Computed values

1. tetragonal Zn₂HgCdS₄ (I4̄2m, tetragonal), -1% uniaxial strain along [001]: DFT-PBEsol strain energy 0.296 meV atom⁻¹, σ (uniaxial, tension positive) -0.398 GPa
2. tetragonal Ag₂Rh₄HfSi (P4/mmm, tetragonal), on the lattice of HfRh4Zn2Si: HSEsol+SOC calculated bandgap 0.00 eV
3. Cs2NaNF6 (Fm-3m), at 3 GPa: rev-vdW-DF2 V/N 15.0 Å^3/atom
4. orthorhombic AlIn₄P₄Sb (Imm2, orthorhombic), +3% biaxial strain in the (001) plane, other dimensions held: DFT-PBEsol (remark: doubtful: the gap is so narrow that the bands may be crossed or inverted) calculated smallest direct gap 0.053 eV
5. tetragonal TlAgSiSe₄ (I4̄, tetragonal): hybrid DFT (HSE06) calculated smallest direct gap 1.578 eV
6. rhombohedral Ta₅CN₄ (R3̄m, rhombohedral), at 1.5 GPa: MACE-MPA-0 (machine-learned potential) V/N 11.0 Å^3/atom
7. Sn₂HfSe₆, nanosheet: DFT-PBEsol conduction band minimum below the vacuum level 5.57 eV
8. Se (C2/m): DFT (LDA) V/N 25.4 Å^3/atom [measured: Se (P21/c): volume 29.81 Å³/atom (299 K, diffraction)]
9. monoclinic CaGe₂O₅, +2.4% biaxial strain in the (100) plane, other dimensions held: hybrid DFT (HSE06) calculated bandgap 4.00 eV
10. cubic SnIrHfLi (F4̄3m, cubic): DFT-PBEsol hole effective mass (harmonic mean over directions) 0.634 m_0, isotropic shear modulus μ (Hill approximation) 82.04 GPa, Hill Young's modulus E_H 209.9 GPa, stiffness matrix element C11 228.1 GPa, stiffness matrix element C12 123.8 GPa
11. rhombohedral ZnPd₂MnSc₄ (R3̄m, rhombohedral): DFT-PBEsol density of electronic states g(E) within roughly 0.2 eV on either side of the Fermi level 0.688 states/eV per atom, isotropic shear modulus μ (Hill approximation) 43.87 GPa, Hill Young's modulus E_H 116.2 GPa, stiffness matrix element C11 169.4 GPa, stiffness matrix element C12 86.62 GPa, stiffness matrix element C13 76.03 GPa
12. rhombohedral AuIrBa₂ (R3m, rhombohedral), -1.2% biaxial strain in the (0001) plane: DFT (r2SCAN) V/N 38.1 Å^3/atom